DFT results

| compound | space group | case | method | remark | calculated band gap [eV] | lab value |
|---|---|---|---|---|---|---|
| trigonal Cl6NaRbTe | P312, trigonal | -3.6% [1-100] uniaxial strain | r²SCAN | - | 3.40 | - |
| trigonal O6SSrW | P3, trigonal | - | HSE | - | 4.58 | - |
| monoclinic LiMnO2 | C2/m | - | SCAN | not the ground state | 1.33 | - |
| tetragonal CsMgNaSe2 | I-4m2, tetragonal | - | optB88-vdW | - | 2.19 | - |
| IrNiPb4 | P4/mmm | - | HSE | - | 0.00 | - |
| orthorhombic CdHgMgS3 | Imm2, orthorhombic | - | HSE | - | 2.07 | - |
| rhombohedral As2Cd2Sr | R-3m, rhombohedral | - | optB88-vdW | - | 0.00 | - |
| tetragonal AsGa4P2Sb | P-4m2, tetragonal | - | HSE | - | 1.27 | - |
| tetragonal KLi2RbS2 | P4mm, tetragonal | - | HSE | - | 3.90 | - |
| monoclinic AgCuS6Sc2Sn2 | Cm, monoclinic | +2% [100] uniaxial strain | HSE | - | 1.56 | - |
| Lu2TeH4 | R-3m | - | optB86b-vdW+SOC | - | 0.57 | - |
| monoclinic MoS5SeW2 | Cm, monoclinic | - | optB88-vdW | - | 0.96 | - |
| Ru2PtNi | Pmmm | - | SG4 | - | 0.00 | - |
| monoclinic AsF4K | C2, monoclinic | - | GW (G0W0 from r2SCAN) | - | 8.42 | - |
| SrMgO2 | P3121 | - | HSE | - | 4.79 | - |
| rhombohedral Al6Si5 | R-3c, rhombohedral | - | evGW0@r2SCAN | - | 0.85 | - |
| orthorhombic S2SeY2 | Immm, orthorhombic | sheared by +6.75% between the [010] and [100] axes | DFT-LDA | - | 1.52 | - |
| CaH2S2 | P-3m1 | - | HSE06+D3(BJ) | - | 4.56 | - |
| monoclinic Ga2SeTe2 | Cm, monoclinic | - | rVV10 | doubtful: the gap is so narrow that the bands may be crossed or inverted | 0.03 | Ga2SeTe2 (defect zincblende, vacancies without long-range order, F-43m): band gap 1.27 eV (optical transmission and reflectance) |
| orthorhombic Cu2O3Sn | Imm2, orthorhombic | - | HSE | - | 0.00 | - |
| orthorhombic lanthanum lutetium oxide | - | - | rev-vdW-DF2 | - | 4.53 | optical gap 5.6 eV (at an unstated temperature, on a single crystal) |
| L12 Co3Ti | Pm-3m, cubic | under biaxial strain of -2.4% in the (110) plane | r²SCAN | doubtful | 0.00 | - |
| 2H-silicon carbide | P63mc, hexagonal | under uniaxial strain of +1.6% in the [1-100] direction, other dimensions fixed | B1WC | - | 3.20 | unstrained SiC (2H, P63mc): band gap 3.3 eV (indirect) |
| 2H-indium arsenide | - | +2% [11-20] uniaxial strain | HISS | - | 0.76 | InAs (wurtzite, P63mc): band gap 0.48 eV (nanostructure, 10 K, polarized photocurrent spectroscopy) |